Calculated properties

ScCuB (Cmcm), (100) surface, 6.8 Å film; DFT (PBEsol); work function φ: 4.01 eV
Ag2HgI4 (I-42m); r2SCAN meta-GGA; computed largest spacing between adjacent energy levels near the Fermi level: 1.556 eV; computed HOMO-LUMO gap: 1.556 eV [experiment: Ag2HgI4 (I-4): band gap 2.45 eV (nanostructure, diffuse reflectance)]